DFT results

Zr$_2$Mn$_3$Ga (R$\bar{3}$m) was studied in r2SCAN, where its largest spin moment within a sphere equals 3.46 μB.

BiMnO(PO4) (P21/c) was studied in r²SCAN+U, where its largest spin moment within a sphere equals 4.21 μB and its best other order less best altermagnet equals -1.5 meV per magnetic atom.

Within r²SCAN+rVV10, K$_3$USn$_2$S$_6$ (C2/m) is found to have a largest spin moment within a sphere of 1.25 μB.

Within r2SCAN, Cr2NiB2 (P4/mbm) is found to have a largest spin moment within a sphere of 1.80 μB and a best other order less best altermagnet of -57 meV per magnetic atom.

Mn$_5$Ga (Cmmm) was studied in r2SCAN, where its largest spin moment within a sphere equals 3.83 μB.

NiVTe$_2$ (Cmce) was studied in r²SCAN+rVV10, where its largest spin moment within a sphere equals 1.71 μB and its best other order less best altermagnet equals -83 meV per magnetic atom.

Within r2SCAN, gadolinium tetraboride (P4/mbm) is found to have a largest spin moment within a sphere of 6.99 μB and a best other order less best altermagnet of -11 meV per magnetic atom. In experiments on it, the ordered moment is 7.14 μB (for Gd, give or take 0.17, at 2.2 K, by spherical neutron polarimetry, on a single crystal).

LiTiF$_4$ (Cmmm) was studied in r²SCAN+U, where its largest spin moment within a sphere equals 0.69 μB.

Within r2SCAN, CaCoN (P4/mmm) is found to have a largest spin moment within a sphere of 1.36 μB.

C$_6$H$_8$FeKN$_3$O$_{10}$ (P2/c) was studied in r²SCAN+U+rVV10, where its largest spin moment within a sphere equals 3.58 μB.

Within r2SCAN, InHfRuO$_6$ (P4$_2$nm) is found to have a largest spin moment within a sphere of 1.59 μB and a best other order less best altermagnet of -20 meV per magnetic atom.

Within r²SCAN+U, Mg$_2$TaVO$_6$ (R3) is found to have a largest spin moment within a sphere of 1.52 μB.